DFT results

olivine Mn2GeS4 by HSE06 hybrid DFT → computed smallest valence-to-conduction band separation at the same k-point 2.15 eV
Gd2YAl3WO12 [P1] by r2SCAN+U → atomic volume 11.0 Å^3/atom
AgHgF3 [R3c] by r2SCAN meta-GGA → magnetic moment per atom 0.00 μB per atom
NbAlB [Cmcm] by DFT (PBE) → bulk modulus K 180 GPa
CoFeF6 [Imma] by r2SCAN+U → computed smallest valence-to-conduction band separation at the same k-point 2.16 eV
LiFeO2 [P4/mmm] by Slack's formula on r2SCAN+U's elastic constants → phonon thermal conductivity at room temperature (Slack model) 56.0 W/mK
CeCo3B2 [P6/mmm] by r2SCAN meta-GGA → largest atomic magnetic moment 0.73 μB, saturation magnetic polarisation J_s 0.00 T, magnitude of the spin polarisation P at the Fermi energy 40 %, energy of the lowest non-ferromagnetic order relative to the ferromagnetic state -24 meV per magnetic atom
CrSbO4 [I41md], start: r²SCAN by spin-polarised G0W0@r2SCAN (with PBE+U's spin-orbit coupling added) → fundamental gap from one-shot GW on top of r2SCAN with SOC included 2.22 eV, CBM exchange splitting Δ_ex (G₀W₀/r²SCAN + SOC) 0.00 eV, energy of the lowest unoccupied d level above the conduction band minimum (G0W0 on r2SCAN, with SOC) 1.33 eV
RhTeI [P3m1] by r2SCAN+rVV10 → atomic volume 27.8 Å^3/atom
OsAsTe [Fdd2] by r2SCAN meta-GGA → ρ 10.79 g cm⁻³, atomisation energy per atom 4.67 eV/atom [experiment: OsAsTe (arsenopyrite type, P21/c): density 10.99 g/cm³ (298 K, X-ray density)]
UAu2Bi7 [C2/m] by r2SCAN meta-GGA → ρ 10.60 g cm⁻³, formation energy with respect to competing phases 38 meV/atom, atomisation energy per atom 2.93 eV/atom, DOS at E_F 0.40 per eV per atom
KY2CuS4 [Cmcm] by r2SCAN+rVV10 → atomic volume 22.4 Å^3/atom [experiment: volume 22.50 Å³/atom (diffraction)]
CrF3 [R-3c] by a study of an altermagnet's splitting in HSE06 (with r2SCAN+U's k-mesh correction) → HSE06-calculated average altermagnetic (AM) splitting of opposite-spin bands 0.017 eV
CsLiNb2O6 [P-3] by r2SCAN meta-GGA → ρ 4.12 g cm⁻³, formation energy with respect to competing phases 34 meV/atom, atomisation energy per atom 5.95 eV/atom
stannite Cu2HgSiTe4 [I-42m] by r2SCAN+rVV10 → bulk modulus K 57 GPa
Cs2Mn3Se4 [Ibam] by DFT (PBE) → atomic volume 29.4 Å^3/atom